Q: What does DFT-PBEsol give for Al4PAs3 in Amm2?
A: The cell volume per atom is 22.3 Å^3/atom.

Task: estimate the PET-MAD-S 1.6 (machine-learned potential) result for N2 Sc1 Ti1 in Pmmn, #59 (uniaxial strain ε = +1% along [010]).
Answer: cell volume per atom 10.4 Å^3/atom

Q: What does DFT (LDA) give for Fe1 Os2 Sn1 in Fm-3m, #225?
A: The cell volume per atom is 14.3 Å^3/atom.

Q: What does PBEsol+D3(BJ) give for Ag1 La1 S1 Te1 in P2_1/c, #14?
A: The cell volume per atom is 23.5 Å^3/atom.

Q: What does DFT-r2SCAN give for Sn2GeTe3 in P-3m1 (+2% biaxial strain in the (11-20) plane)?
A: The cell volume per atom is 31.3 Å^3/atom.

Q: What does DFT-r2SCAN give for half-Heusler ScNiBi in F-43m, #216?
A: The cell volume per atom is 20.0 Å^3/atom.

As measured, Si (Fd-3m) has a volume of 20.02 Å³/atom (diffraction).
Task: estimate the GFN1-xTB (tight binding) result for 4H-silicon in P6_3/mmc, #194.
Answer: cell volume per atom 22.0 Å^3/atom

Experiment gives Rb1 S2 Y1 (R-3m) a volume of 26.95 Å³/atom (302 K, diffraction).
Q: What does PET-MAD-S 1.6 (machine-learned potential) give for Rb1 S2 Y1 in R-3m, #166?
A: The cell volume per atom is 27.4 Å^3/atom.

Q: What does PET-MAD-S 1.6 (machine-learned potential) give for Ruddlesden-Popper Sr2ZrO4 (biaxially strained by +0.8% in the (001) plane)?
A: The cell volume per atom is 15.6 Å^3/atom.

Measurements on unstrained CoSi2 (Fm-3m) find a volume of 12.87 Å³/atom (diffraction).
Q: What does GFN1-xTB (tight binding) give for fluorite-type cobalt disilicide (uniaxial strain ε = -3% along [110])?
A: The cell volume per atom is 13.6 Å^3/atom.

Experiment gives NaInW2O8 (P2/c) a volume of 12.27 Å³/atom (diffraction).
Task: estimate the DFT-r2SCAN result for sodium indium tungstate in P2/c, #13 (P2/c chemical order, 0% hetero-pairs).
Answer: cell volume per atom 12.3 Å^3/atom

Task: estimate the DFT-PBE result for Hf2 Mo1 N4 Ti1 in P4mm, #99.
Answer: cell volume per atom 10.9 Å^3/atom

Q: What does MACE-MPA-0 (machine-learned potential) give for Au6 In1 Sn1 in P4/mmm, #123?
A: The cell volume per atom is 19.3 Å^3/atom.

Q: What does SevenNet-l3i5 (machine-learned potential) give for As2 Cd1 Sr1 Zn1 in P3m1, #156 (biaxially strained by +3% in the (0001) plane)?
A: The cell volume per atom is 25.8 Å^3/atom.

Task: estimate the PET-OMAD-S+D3(BJ) (machine-learned potential) result for S1 Se1 W1 in P3m1, #156.
Answer: cell volume per atom 17.7 Å^3/atom

Measurements on unstrained ZnO (P63mc) find a volume of 11.90 Å³/atom (293 K, diffraction).
Q: What does DFT (LDA) give for zinc-blende ZnO (biaxially strained by +1.5% in the (111) plane)?
A: The cell volume per atom is 11.7 Å^3/atom.